Simulation summary

| crystal | symmetry | case | method | remark | result | measured |
|---|---|---|---|---|---|---|
| CrWN₂ | Cm, #8 | Mo-for-W substitution (Mo_W), 1 in 8 | HSE06 | doubtful: it includes the strain energy of another functional's geometry | ΔE_sub -0.24 eV | - |
| MgTi₄N₅ | Immm, #71 | (001) slab, 22.4 Å film | HSE06 | doubtful: it includes the strain energy of another functional's geometry | surface energy σ 3.10 J m-2 | - |
| InClBr₂ | P1, #1 | - | rVV10 | - | calculated band-gap energy 2.13 eV | - |
| Hg₅Zn₂Se₇ | P1, #1 | As-for-Se substitution (As_Se) (site 2 of 4), 1 in 14 | HSE06 | - | calculated widest band gap in the vicinity of the Fermi level 0.273 eV; calculated E_gap (HOMO-LUMO) 0.000 eV | - |
| Nb₆PtAl | Pm-3, #200 | neutral Nb vacancy (V_Nb), 32-atom cell, from the pure elements | r²SCAN | - | formation energy 2.30 eV | - |
| ZrWMoN₂ | Cc, #9 | neutral Zr vacancy (V_Zr), 30-atom cell, from the pure elements | PBEsol | - | formation energy 3.19 eV | - |
| Ta₄WC₂N₃ | P3m1, #156 | neutral N vacancy (V_N) (site 3 of 3), 40-atom cell | r²SCAN | - | density of states N(E) averaged over approximately EF ± 0.4 eV 0.346 states/eV per atom | - |
| WIr | - | (110)-oriented slab, about 8 Å thick ({100} on the underlying cubic axes), with Co for the outermost Ir | HSE12 | - | density of states N(E) averaged over approximately EF ± 0.2 eV 0.386 states/eV per atom; spin polarization near EF -13.68 %; largest atomic spin magnetic moment 1.919 Bohr magnetons | - |
| ZrPd₅Ga | P4/mmm, #123 | - | PBEsol | - | density of states N(E) averaged over approximately EF ± 0.4 eV 0.209 states/eV per atom | - |
| Sr6Sn2O | P21/c | neutral Sn vacancy, 36-atom cell, from the pure elements | r²SCAN | doubtful | formation energy 3.82 eV | - |
| Ba₂IrO₄ | I4/mmm, #139 | (100) slab, 4.0 Å film | HSE06 | - | calculated band-gap energy 0.00 eV | Ba2IrO4 (I4/mmm): band gap 0.11 eV (film, 295 K, optical absorption edge) |
| YNbIr2Sb2 | Pmn21 | (110) surface, 8.0 Å film | HSE06 | - | calculated band-gap energy 0.48 eV | - |
| Ti₂Pt₉Zn | P4/mmm, #123 | - | r2SCAN+D3(BJ)-ATM | - | density of states N(E) averaged over approximately EF ± 0.4 eV 0.493 states/eV per atom | - |
| Pd6Au5Ag | P2/m | - | PBEsol | - | bulk modulus K 185 GPa | - |
| Mg₂PtAl | P6₃/mmc, #194 | (11-20) slab, 10.9 Å film | HSE06 | - | calculated band-gap energy 0.00 eV | - |
| Sr₂ScTiO₆ | C2/m, #12 | neutral Sc-on-Sr antisite defect (Sc_Sr), 30-atom cell | PBEsol | - | density of states N(E) averaged over approximately EF ± 0.4 eV 0.497 states/eV per atom; spin polarization near EF -22.91 %; total magnetic moment per cell 1.902 Bohr magnetons; largest atomic spin magnetic moment 0.287 Bohr magnetons | - |
| RbAuSe | Cmcm | - | r2SCAN+D3(BJ)+SOC | - | volume per atom 31.4 Å³/atom | volume 31.76 Å³/atom (diffraction) |
| calcium carbonate (CaCO₃) | P-1, #2 | - | HSE06 | - | calculated widest band gap in the vicinity of the Fermi level 6.826 eV; calculated E_gap (HOMO-LUMO) 6.826 eV | - |
| FeRhNi₂ | I4/mmm, #139 | (100) slab, 3.6 Å film | PBEsol | - | E_vac − EF 4.83 eV | - |
| TiRuRhZn | P4mm, #99 | - | rev-vdW-DF2 | doubtful: it includes the strain energy of another functional's geometry | formation energy from the elements -0.56 eV atom⁻¹ | - |
| Pt2Si3 | P63/mmc | Au substituting for Pt, 1 in 16 | r2SCAN+rVV10 | - | ΔE_sub 1.93 eV | - |
| La₈Ge₅Sb | I-4, #82 | neutral Sb-on-Ge antisite defect (Sb_Ge) (site 2 of 2), 28-atom cell | r²SCAN | - | density of states N(E) averaged over approximately EF ± 0.4 eV 0.649 states/eV per atom | - |
| TiMoAl6 | P4/mmm | Ge substituting for Al (next to 8 Al and 4 Ti), 1 in 24 | SCAN | doubtful: it includes the strain energy of another functional's geometry | ΔE_sub 0.06 eV | - |
| RhZn₂Ga | P4/mmm, #123 | neutral Rh-on-Zn antisite defect (Rh_Zn), 32-atom cell, from the pure elements | HSE06 | doubtful: it includes the strain energy of another functional's geometry | formation energy -1.49 eV | - |
| CrAuF₆ | R-3, #148 | - | AK13 | - | calculated widest band gap in the vicinity of the Fermi level 2.139 eV; calculated E_gap (HOMO-LUMO) 0.745 eV | - |
| Ba2PI | R-3m | neutral P vacancy, 28-atom cell, from the pure elements | r²SCAN | doubtful | formation energy 3.65 eV | - |
| Sc3Ta2NbC6 | C2/m | (010) surface, 9.5 Å film | HSEsol+SOC | - | density of states N(E) averaged over approximately EF ± 0.2 eV 0.097 states/eV per atom | - |
| Hf₂Ti₃Ge₄ | P2₁/c, #14 | (010) slab, 10.3 Å film | r²SCAN | - | density of states N(E) averaged over approximately EF ± 0.2 eV 0.683 states/eV per atom | - |
| Zr₂TaTe₆ | C2/m, #12 | - | PET-OMat-S (machine-learned potential) | doubtful: it includes the strain energy of another functional's geometry | formation energy from the elements -0.70 eV atom⁻¹ | - |
| Fe₈Zn | I4/mmm, #139 | neutral interstitial B atom (Bᵢ), 27-atom cell | HISS | - | density of states N(E) averaged over approximately EF ± 0.4 eV 0.275 states/eV per atom; spin polarization near EF -31.78 %; largest atomic spin magnetic moment 3.030 Bohr magnetons | - |
| HfZrPtS₆ | P3m1, #156 | As-for-S substitution (As_S) (site 5 of 6), 1 in 24 | r2SCAN+rVV10 | - | total magnetic moment per cell 1 Bohr magnetons; largest atomic spin magnetic moment 0.211 Bohr magnetons | - |
| PrC3O6H3 | R3m | neutral O vacancy (2-fold site), 26-atom cell | PBEsol | - | total magnetic moment per cell 4 Bohr magnetons; largest atomic spin magnetic moment 1.945 Bohr magnetons | - |